Calculated properties

InAlWO6 in P-31c (+1.2% biaxial strain in the (11-20) plane) was studied in HSE, where its theoretical lowest direct band-gap energy E_dir equals 4.197 eV.
Experiment gives unstrained Ca2SnO4 (Pbam) a band gap of 5.05 eV. Within HSE, Ca2SnO4 in Pbam (biaxially strained by +3% in the (010) plane, cell otherwise fixed) is found to have a theoretical lowest direct band-gap energy E_dir of 4.192 eV, an E_strain of 20.41 meV atom⁻¹ and a mean biaxial stress (tension positive) of 8.031 GPa.
Within GGA-PBEsol, LaTaO4 in Pbca is found to have a theoretical lowest direct band-gap energy E_dir of 2.570 eV.
Within HSE, Cd2OSe in I-42d (8 GPa) is found to have a theoretical lowest direct band-gap energy E_dir of 0.999 eV.
CS2 in Pbcn was studied in HSE06+D3, where its theoretical lowest direct band-gap energy E_dir equals 4.107 eV and its hole eff. mass (directional harmonic avg.) equals 1.371 m0.
wolframite-type InVO4 in P2/c (+2.4% biaxial strain in the (001) plane) was studied in AM05, where its theoretical lowest direct band-gap energy E_dir equals 1.630 eV.
Within GW (G0W0 from r²SCAN), Ag4Ge2S4TeSe in Cm (biaxial ε_∥ = +2%, (001) plane) is found to have a theoretical lowest direct band-gap energy E_dir of 1.292 eV.
Experimentally, AgAlSe2 (chalcopyrite, I-42d) has a band gap of 2.55 eV. AgAlSe2 in Ibam was studied in HSE (remark: doubtful: it relaxed to a cell whose proportions differ from the given one's by over 8%), where its theoretical lowest direct band-gap energy E_dir equals 2.952 eV and its hole eff. mass (directional harmonic avg.) equals 1.523 m0.
Sn6H18F2N2Pd in C2/m (3 GPa) was studied in GW (G0W0 from PBE), where its theoretical lowest direct band-gap energy E_dir equals 3.393 eV.
Within r²SCANh, HfTiS3Se in Cm (+3.6% shear strain between [001] and [010]) is found to have a theoretical lowest direct band-gap energy E_dir of 0.913 eV.
Sn4Se3SC4N4F4 in Pm (biaxial ε_∥ = -0.75%, (001) plane) was studied in B3PW91, where its theoretical lowest direct band-gap energy E_dir equals 4.023 eV.
Within HSE06@PBE, perovskite KZnF3 (biaxial ε_∥ = +1.2%, (110) plane) is found to have a theoretical lowest direct band-gap energy E_dir of 7.674 eV.
Sn2SeTe in Cm (on the lattice of Pb2SeTe) was studied in B3LYP, where its theoretical lowest direct band-gap energy E_dir equals 1.611 eV and its median optical transition energy equals 3.329 eV.
Within HSE, PbBi2Ta2O9 in I4/mmm (on the lattice of BaBi2Ta2O9) is found to have a theoretical lowest direct band-gap energy E_dir of 3.905 eV and a median optical transition energy of 7.428 eV.
HgInPS in R3m (at the lattice parameters of HgInPSe) was studied in HSE, where its theoretical lowest direct band-gap energy E_dir equals 0.678 eV.
Within DD-PBE0, C2H2N6O4 in P21/c (2 GPa) is found to have a theoretical lowest direct band-gap energy E_dir of 6.477 eV.
Mg2LiAlSe4 in I-42m was studied in GGA-PBEsol, where its theoretical lowest direct band-gap energy E_dir equals 2.741 eV.
CSe2 in P42/mnm ([110]–[001] shear strain: +1.5%) was studied in r²SCAN+D3(BJ), where its theoretical lowest direct band-gap energy E_dir equals 2.498 eV.
Sn4S3Te in Amm2 (biaxially strained by +1.6% in the (100) plane, cell otherwise fixed) was studied in HSE, where its theoretical lowest direct band-gap energy E_dir equals 0.236 eV.
Within HSE, AgLi2IrH6 in P-3m1 (-0.5% biaxial strain in the (0001) plane) is found to have a theoretical lowest direct band-gap energy E_dir of 3.808 eV.
Within HSE, La3Ag3Bi4 in I-43d is found to have a theoretical lowest direct band-gap energy E_dir of 0.906 eV.
Cd5HgSTe5 in Pmm2 was studied in M05, where its theoretical lowest direct band-gap energy E_dir equals 2.112 eV and its median optical transition energy equals 6.065 eV.
RbBrI6 in R-3m (at the lattice parameters of KBrI6) was studied in WC, where its theoretical lowest direct band-gap energy E_dir equals 0.937 eV.
Within HSE, Cu2InGaS4 in I-42m is found to have a theoretical lowest direct band-gap energy E_dir of 1.466 eV and a median optical transition energy of 6.349 eV.
AuSbS2 in Pnma (3 GPa) was studied in vdW-DF-cx, where its theoretical lowest direct band-gap energy E_dir equals 0.857 eV.
When C24H12 (P21/c) is measured, the optical gap is 2.8 eV (film, 100 nm, electron energy-loss spectroscopy). Within r²SCAN+D3(BJ), C24H12 in P21/c is found to have a theoretical lowest direct band-gap energy E_dir of 2.672 eV.
A nanosheet of Sn4Se3Te (biaxial in-plane strain ε = +2.25%) was studied in GLLB-SC, where its theoretical lowest direct band-gap energy E_dir equals 2.079 eV.
NaScAg2Cl6 in R3 (6 GPa) was studied in evGW0@PBEsol, where its theoretical lowest direct band-gap energy E_dir equals 5.861 eV.
Within sX-LDA, Sr2Sb2O7 in C2/m is found to have a theoretical lowest direct band-gap energy E_dir of 4.221 eV.
Within optB88-vdW, Cu2HgZrS2Te2 in C2 (-2.25% axial strain along [001] at fixed cross-section) is found to have a theoretical lowest direct band-gap energy E_dir of 0.428 eV.
Sn2PtS3Se3 in P3m1 (-1.6% biaxial strain in the (0001) plane) was studied in rev-vdW-DF2 (remark: doubtful: the gap is so narrow that the bands may be crossed or inverted), where its theoretical lowest direct band-gap energy E_dir equals 0.964 eV.
Within revPBE0, C3H3N7O3 in P-1 is found to have a theoretical lowest direct band-gap energy E_dir of 5.137 eV.